Si2N2O (Cmc21), +3.6% shear strain between [100] and [010] by HSE06 hybrid DFT => calculated band gap 6.59 eV
NiCu2 intermetallic (C2/m, No. 12), at 16 GPa by PET-OMat-S (machine-learned potential) => atomic volume 10.5 Å^3/atom
Hf2CSb (P63/mmc, No. 194) by vdW-DF-cx => calculated band gap 0.00 eV
Be3ZnTe3S (Imm2, No. 44), Cm order with 42% unlike pairs by HSE06 hybrid DFT => heat of formation -0.58 eV/atom
Cu3Au-type PtCu3, +2% biaxial strain in the (110) plane by TM (remark: doubtful) => Fermi velocity averaged over the Fermi surface 5.219 10⁵ m/s
C26H17I2NO4 (P-1, No. 2) by rVV10 => heat of formation -0.19 eV/atom
elemental silicon (C2/m, No. 12), +3.6% biaxial strain in the (010) plane, other dimensions held by WC => effective mass of electrons 0.27 m_e [experiment: unstrained Si (Fd-3m): electron mass = 0.26 mₑ (a conductivity mass)]
Co6ZrSi4 (P-6m2) by GGA-PBEsol => calculated band gap 0.00 eV
Y3ScO6 (yttrium scandium oxide) (R3, No. 146), +1.6% uniaxial strain along [0001] by PET-OMAD-S (machine-learned potential) => energy difference ΔE with respect to the unstrained lattice 1.575 meV per atom, uniaxial stress σ (positive in tension) 2.470 GPa
Ca2NiN2 (calcium nickel nitride) (I4/mmm, No. 139), +2.4% shear strain between [001] and [110] by GGA-PBEsol (remark: doubtful: it relaxed to a cell whose proportions differ from the given one's by over 8%) => calculated band gap 0.13 eV
Ru3AgCo3 (R3m) by PET-OMat-S (machine-learned potential) => atomic volume 13.2 Å^3/atom
Mg3Pd4Ga2 intermetallic (P-3m1, No. 164), +1.2% biaxial strain in the (0001) plane by HSE12 => density of states within about 0.2 eV of the Fermi energy 0.275 states/eV per atom, mean in-plane stress σ∥ (positive = tensile) 2.538 GPa
Ti3TaAl2N2 (P3m1) by r2SCAN meta-GGA => lattice parameter a 2.984 Å, lattice constant c 13.78 Å, theoretical density 6.355 g/cc, mean NN distance 2.275 Å
Pb2Ag2Bi2Se3S3 (Pm) by GGA-PBEsol => orientationally averaged effective hole mass (harmonic average) 0.387 m_e
MgIrRuMnC (Pmmm, No. 47) by OFR2 (remark: not the ground state) => density of states within about 0.2 eV of the Fermi energy 0.572 states/eV per atom, spin polarisation in the vicinity of the Fermi level 22.22 %, maximum site-projected spin moment 3.084 μ_B
NbSe2Cl2, sheet, +2% uniaxial strain in its plane, at right angles to a shortest lattice vector, other dimensions held by GGA-PBEsol => calculated band gap 0.96 eV
Ag8Cu (C2/m), +3% biaxial strain in the (100) plane by SG4 => calculated band gap 0.00 eV
V2CrMn intermetallic (Fm-3m, No. 225) by r2SCAN meta-GGA => atomic volume 11.9 Å^3/atom
TaSiC2 (P-4m2, No. 115) by r2SCAN meta-GGA => heat of formation 0.11 eV/atom
C9H7P3 (P-1, No. 2), +1% biaxial strain in the (001) plane by HSE06+D3 => calculated smallest valence-to-conduction band gap at the same k-point 1.949 eV, energy difference ΔE with respect to the unstrained lattice -0.370 meV per atom, mean in-plane stress σ∥ (positive = tensile) 0.084 GPa
BiMn2F9 (bismuth manganese fluoride) (P-3m1, No. 164) by optB88-vdW (remark: doubtful: it includes the strain energy of another functional's geometry) => heat of formation -2.58 eV/atom
CoAlGe (P4/nmm) by PBEsol+DMFT => largest persistent d-electron local moment in the paramagnet 0.108 μ_B, largest instantaneous d-electron local moment 1.315 μ_B, mass enhancement m*/m 1.220
columbium carbide (P63/mmc, No. 194) by HSE06 hybrid DFT => polycrystalline transverse sound velocity 4.474 km s⁻¹, Debye temperature from elastic constants 668.1 K [experiment: NbC (Fm-3m): Debye temperature = 790 K (calorimetric, T³ term of the low-temperature heat capacity)]
C9H4BrN3S2 (P21/c) by rVV10 => orientationally averaged effective hole mass (harmonic average) 3.236 m_e
MnAg3Se4 (I-42m), spins alternating (101) planes by r2SCAN meta-GGA => density of states within about 0.4 eV of the Fermi energy 0.489 states/eV per atom, maximum site-projected spin moment 2.941 μ_B
vacancy-ordered double perovskite Rb2SeBr6 (Fm-3m, No. 225), at 2 GPa by GGA-PBEsol (remark: doubtful) => orientationally averaged effective hole mass (harmonic average) 0.835 m_e
Y2FeAu intermetallic (P4/mmm, No. 123), +1.5% biaxial strain in the (001) plane by LDA+SOC => calculated band gap 0.00 eV
Ba2PdCu3Ga4 intermetallic (P-4m2, No. 115) by GGA-PBEsol => heat of formation -0.34 eV/atom
V4Co5Sb5 (vanadium cobalt antimonide) (I-4, No. 82), -1% biaxial strain in the (100) plane by HSE06 hybrid DFT => calculated band gap 1.32 eV
Mg2GdAu intermetallic (I4/mmm, No. 139) by GGA-PBEsol => heat of formation -0.32 eV/atom
BaCoBi2 intermetallic (Cmcm, No. 63) by optPBE-vdW => density of states within about 0.2 eV of the Fermi energy 0.665 states/eV per atom, spin polarisation in the vicinity of the Fermi level -8.96 %, maximum site-projected spin moment 0.357 μ_B
Ga4Al2P3As3 (Pm, No. 6), +3.6% uniaxial strain along [100], other dimensions held by PBEsol+D3(BJ) => effective mass of electrons 0.19 m_e